How well do first-principles methods describe KCo(HCO2)3 (C2/c)?

Volume
- lab: 11.83 Å³/atom (293 K, diffraction)
- lab: 11.75 Å³/atom (293 K, diffraction)
- calculated, r²SCAN+U: 11.72 Å³/atom